A neutral Nb-on-Ta antisite in TiTaNb2C2 (P3m1) (24-atom cell) was studied in DFT-PBEsol, where its DOS near E_F (about ±0.4 eV) equals 0.604 states/eV per atom.

A neutral vacant Ge site in a sheet of GeSb2SeTe3 (supercell size: 28 atoms, reference: pure elements) was studied in PET-OMat-S (machine-learned potential), where its E_f equals 0.95 eV.

Sc3In3AlGaN8 (Cm, no. 8) was studied in PET-OMAD-S (machine-learned potential), where its G_H equals 109.3 GPa, its Young's modulus E in the Hill approximation equals 277.0 GPa, its Γ-point frequency of the computational cell's topmost phonon branch equals 637.8 cm⁻¹, its Poisson's ratio (Hill) equals 0.267, its polycrystalline longitudinal elastic wave velocity v_l equals 7.317 km s⁻¹ and its transverse wave speed c_T in a polycrystalline solid equals 4.123 km s⁻¹.

Within DFT-r2SCAN, Bi-site Pb (site 1 of 3) in PtBi2 (P31m, no. 157) (Pb doping level: 16.7%) is found to have a lattice parameter a of 6.611 Å, a c lattice constant of 6.348 Å, a mean dopant–neighbour distance over the 3 closest atoms of 2.800 Å and a relative change in volume per atom of -0.461 %.

Within SevenNet-0 (machine-learned potential), N-site O (site 3 of 4) in Ge2SiN4 (P2_1/m, no. 11) (1/16 substitution) is found to have a substitution energy E_sub of -1.33 eV.

Within vdW-DF-cx, the AgCuIn4 (100) surface (I422, no. 97) (13.7 Å thick film) is found to have a vacuum work function of 3.83 eV.

the HfMoSi (010) surface (Pnma, no. 62) (3.5 Å thick film) was studied in DFT-PBEsol, where its DOS near E_F (about ±0.2 eV) equals 0.748 states/eV per atom.

A 2D sheet of GeBi2Te4 (R-3m, no. 166) (1-layer slab) was studied in vdW-DF-cx, where its ionisation energy equals 5.36 eV.

Within PET-OMAD-S (machine-learned potential), Cd substituting for Ag (site 3 of 3) in Ag3Sb (Pmm2) (1 in 24) is found to have a substitution energy E_sub of -0.09 eV.

Ag substituting for Zn (next to 4 S) in Cd3Zn3S4Se2 (P3m1) (1 in 9) was studied in DFT-PBE (remark: doubtful: the moment doesn't fit the electron count, so bands are partly filled on this k-mesh), where its net spin magnetisation per cell equals 0.555 Bohr magnetons and its maximum atom-resolved spin moment equals 0.084 Bohr magnetons.

Within RPBE+D3(BJ), the HgZnTe2 (11-20) surface (P3m1, no. 156) (4.4 Å thick film) (remark: doubtful: it includes the strain energy of another functional's geometry) is found to have a surface energy σ of 0.49 J/m^2.

Within DFT-PBE, CsLaNF (R3m, no. 160) (remark: doubtful) is found to have an orientationally averaged effective hole mass (harmonic average) of 2.722 m₀.

NbPSe (Immm) was studied in PET-MAD-S 1.6 (machine-learned potential), where its mean atomic volume equals 17.3 Å3/atom. Experimentally, it has a volume of 17.15 Å³/atom (diffraction).

Within DFT-PBEsol, the (110) surface of rock-salt CsCl (Fm-3m) (12.2 Å film) is found to have an ionisation energy of 5.52 eV. Measurements on CsCl (Pm-3m) find an ionisation energy of 7.71 eV (photoelectric threshold).

A neutral O vacancy in HfZrO4 (I41/a) (24-atom cell) was studied in HSE06@PBE, where its calculated largest gap near E_F equals 3.366 eV and its calculated energy separation between the highest filled and lowest empty states equals 1.870 eV.

Within DFT (LDA), ScGe2SbS5 (P3m1) is found to have an orientationally averaged effective hole mass (harmonic average) of 0.575 m₀.

Within HSE06@PBE, a (010)-oriented slab of Cd2SnO4 (t ≈ 10 Å, outermost Cd atoms replaced with Zn) is found to have a calculated electronic band gap of 2.46 eV.

Within DFT-PBEsol, the TiTaC (11-20) surface (R3m, no. 160) (7.7 Å thick film) is found to have a vacuum work function of 3.41 eV.

the anatase-type ZrO2 (100) surface (10.1 Å thick film) was studied in rSCAN, where its CBM depth below vacuum equals 2.68 eV. Experiment gives ZrO2 (phase not stated) an electron affinity of 2.4 eV.

Pd substituting for Ir in fcc Ir (Fm-3m) (1 in 27) was studied in r2SCAN+rVV10 (remark: doubtful: it includes the strain energy of another functional's geometry), where its substitution energy E_sub equals 0.54 eV.

the RuMnO4 (010) surface (Cmmm, no. 65) (12.8 Å thick film) was studied in DFT-PBE (remark: doubtful), where its average nearest-neighbor distance equals 1.906 Å, its slab thickness d between the centres of the outermost atoms equals 12.15 Å and its minimum interatomic distance equals 1.859 Å.

the PtNiAl2 (110) surface (Pmmm, no. 47) (10.6 Å thick film) was studied in LDA (VWN) (remark: doubtful: it includes the strain energy of another functional's geometry), where its surface energy σ equals 1.60 J/m^2.

GeSiO4 (P2_1, no. 4) was studied in MACE-MPA-0 (machine-learned potential), where its mean atomic volume equals 15.9 Å3/atom.

the Mn3Ir (0001) surface (P6_3/mmc, no. 194) (6.0 Å thick film) was studied in MACE-MPA-0 (machine-learned potential), where its surface energy σ equals 2.28 J/m^2.

Within DFT-r2SCAN, Ge5Si3 (P3m1) is found to have a calculated largest gap near E_F of 0.665 eV and a calculated energy separation between the highest filled and lowest empty states of 0.665 eV.

Within DFT (LDA), the (10-10) surface of Co2NiSi6 (P-3m1) (13.0 Å film) (remark: doubtful: it includes the strain energy of another functional's geometry) is found to have a surface energy σ of 2.33 J/m^2.

Within DFT-r2SCAN, the LaYO3 (11-20) surface (P-3m1, no. 164) (5.6 Å thick film) (remark: doubtful: the cell's symmetry or starting geometry may have kept it from a lower structure) is found to have an ionisation energy of 3.93 eV.

A neutral Ga-on-Al antisite in Ga2AlPAs2 (Imm2, no. 44) (supercell size: 30 atoms, reference: pure elements) was studied in PW91 (remark: doubtful: it includes the strain energy of another functional's geometry), where its E_f equals 0.43 eV.

Within DFT-PBEsol, the rock-salt ZnO (001) surface (6.4 Å thick film) is found to have a surface energy σ of 0.76 J/m^2.

HgZnSeTe (R3m, no. 160) was studied in DFT-HSE06, where its calculated largest gap near E_F equals 0.701 eV and its calculated energy separation between the highest filled and lowest empty states equals 0.701 eV.

HfZrSiN4 (I2_12_12_1, no. 24) was studied in r2SCAN+rVV10 (remark: doubtful: it includes the strain energy of another functional's geometry), where its formation enthalpy equals -1.69 eV per atom.

TaSiC2 (P3m1) was studied in optB86b-vdW, where its DOS near E_F (about ±0.4 eV) equals 0.293 states/eV per atom.